Calculated properties

Compound; Space group; System; Functional; Cell volume per atom [A^3/atom]; lab value
BN; No. 42; -; rev-vdW-DF2; 9.0; BN (F-43m): volume 5.91 Å³/atom (diffraction)
intermetallic AgAl₅; No. 10; -; MACE-MPA-0 (machine-learned potential); 16.6; -
NaInO₂ (sodium indium oxide); No. 166; uniaxially strained by -1.5% along [0001]; PBE+D4; 12.5; -
CaGe2; I4/mmm; -; DFT-LDA; 23.0; -
Pb₄Se₃Te; No. 221; -; DFT-LDA; 28.9; -
α-LiAlO2; R-3m; -; DFT (PBEsol); 8.1; LiAlO2 (P41212): volume 10.43 Å³/atom (345 K, diffraction)
CsI (cesium iodide); No. 225; -; DFT-LDA; 51.6; CsI (Pm-3m): volume 47.62 Å³/atom (diffraction)
AlB2-type ZrB2; P6/mmm; +0.5% biaxial strain in the (10-10) plane; r2SCAN meta-GGA; 10.4; unstrained ZrB2 (P6/mmm): volume 10.18 Å³/atom (diffraction)
intermetallic LaGa₂; No. 191; -; PET-OMAD-S (machine-learned potential); 23.0; volume 23.79 Å³/atom (diffraction)
KLiTe; P4/nmm; -; DFT-LDA; 27.5; volume 30.12 Å³/atom (diffraction)
CdI₂ (cadmium iodide); No. 166; -; PBE+D3; 36.4; CdI2 (P3m1): volume 35.48 Å³/atom (diffraction)
TaAl; P4/mmm; -; PET-OMat-S (machine-learned potential); 16.8; -
antiperovskite InLu₃N; -; -; optB88-vdW; 20.3; volume 20.39 Å³/atom (diffraction)
CaGaN (calcium gallium nitride); No. 129; -; r2SCAN meta-GGA; 15.9; volume 16.05 Å³/atom (diffraction)
intermetallic TiTaW₂; No. 99; -; DFT (PBE); 16.7; -
half-Heusler FeSbV; -; -; r2SCAN meta-GGA; 15.9; -
hexagonal B₂Re; -; -; DFT (PBEsol); 9.0; volume 9.08 Å³/atom (diffraction)
half-Heusler AsLiZn; -; -; DFT-LDA; 16.3; -
rhombohedral GeTe; -; ε_biax = +1% in the (0001) plane; DFT (PBEsol); 26.5; unstrained GeTe (Fm-3m): volume 26.81 Å³/atom (diffraction)
Ba4Te3S; Pm-3m; -; revPBE; 42.8; -
cubic GaSb; -; -; DFT (PBEsol); 28.6; -
α-Ti; No. 194; -; DFT (PBEsol); 16.7; volume 17.66 Å³/atom (diffraction)
ScInGaN3; P3m1; +2.25% biaxial strain in the (0001) plane; PET-MAD-S 1.6+D3(BJ) (machine-learned potential); 11.3; -
RuCuAl4; I422; -; r2SCAN meta-GGA; 15.1; -